{"compound": "Sr2SnI6", "space_group": "C2/m", "system": "+3% biaxial strain in the (001) plane", "method": "r2SCAN+D3(BJ)", "volume [Å³ per atom]": 46.1}
{"compound": "Sc2PbTiO6", "space_group": "R3", "method": "r2SCAN+rVV10", "volume [Å³ per atom]": 12.3}
{"compound": "CaPdBi2O6", "space_group": "R3", "method": "SevenNet-l3i5 (machine-learned potential)", "volume [Å³ per atom]": 14.7}
{"compound": "trigonal CoZn2", "space_group": "P-3m1, trigonal", "method": "DFT (PBEsol)", "volume [Å³ per atom]": 12.4}
{"compound": "VCrB2", "space_group": "Amm2", "method": "hybrid DFT (HSE06)", "volume [Å³ per atom]": 8.4}
{"compound": "Ba2SnOS3", "space_group": "Immm", "method": "MS-PBEl", "volume [Å³ per atom]": 24.9}
{"compound": "rhombohedral WCu4", "space_group": "R-3m, rhombohedral", "method": "HISS", "volume [Å³ per atom]": 13.0}
{"compound": "orthorhombic W2Ru3Ir3", "space_group": "Amm2, orthorhombic", "method": "DFT (PBEsol)", "volume [Å³ per atom]": 14.1}
{"compound": "cubic In4AsP3", "space_group": "Pm-3m, cubic", "system": "+1% strain applied along the [110] axis", "method": "hybrid DFT (HSE06)", "volume [Å³ per atom]": 21.3}
{"compound": "BiInS3", "space_group": "Cmc21", "method": "SCAN+rVV10", "volume [Å³ per atom]": 26.6}
{"compound": "tetragonal CsRb3S2", "space_group": "P-4m2, tetragonal", "method": "Hartree-Fock", "volume [Å³ per atom]": 45.7}
{"compound": "tetragonal Cs2YbCl4", "space_group": "I4/mmm, tetragonal", "system": "+0.75% isotropic strain within the (001) plane", "method": "r2SCAN50", "volume [Å³ per atom]": 36.7}
{"compound": "rhombohedral BaAu3Si", "space_group": "R3m, rhombohedral", "method": "DFT (PBEsol)", "volume [Å³ per atom]": 22.6}
{"compound": "trigonal AlB2Sb3", "space_group": "P3m1, trigonal", "method": "DFT (PBEsol)", "volume [Å³ per atom]": 21.2}
{"compound": "cubic TaCr2", "space_group": "Fd-3m, cubic", "method": "DFT (PBEsol)", "volume [Å³ per atom]": 13.4, "measured": "TaCr2 (P63/mmc): volume = 14.11 Å³/atom (diffraction)"}
{"compound": "tetragonal Hf2NbGe", "space_group": "P4/mmm, tetragonal", "method": "DFT (PBEsol)", "volume [Å³ per atom]": 18.4}
{"compound": "hexagonal CrP2", "space_group": "P6_3/mmc, hexagonal", "method": "optB88-vdW+U", "volume [Å³ per atom]": 14.8}
{"compound": "ZnSe", "system": "+1.5% strain applied along the [111] axis", "method": "PBEsol+U", "volume [Å³ per atom]": 22.7, "measured": "unstrained ZnSe (F-43m): volume = 22.76 Å³/atom (diffraction)"}
{"compound": "Ta3AlC2 MAX phase", "system": "4 GPa", "method": "PET-MAD-S 1.6 (machine-learned potential)", "volume [Å³ per atom]": 12.9, "measured": "Ta3AlC2 (P63/mmc) at ambient pressure: volume = 13.18 Å³/atom (293 K, diffraction)"}
{"compound": "tetragonal LiSrP", "space_group": "P4/nmm, tetragonal", "method": "DFT (r2SCAN)", "volume [Å³ per atom]": 21.7}
{"compound": "ScSnTe", "space_group": "P4/nmm", "system": "-0.5% biaxial strain in the (001) plane", "method": "DFT (LDA)", "volume [Å³ per atom]": 23.2}
{"compound": "tetragonal V2Fe3Al", "space_group": "P4/mmm, tetragonal", "method": "optPBE-vdW", "volume [Å³ per atom]": 11.8}
{"compound": "trigonal Al3PAs2", "space_group": "P3m1, trigonal", "system": "+0.8% isotropic strain within the (0001) plane", "method": "DFT (PBEsol)", "volume [Å³ per atom]": 22.3}
{"compound": "rhombohedral Ta3Nb2", "space_group": "R-3m, rhombohedral", "method": "PET-OMat-S (machine-learned potential)", "volume [Å³ per atom]": 18.3}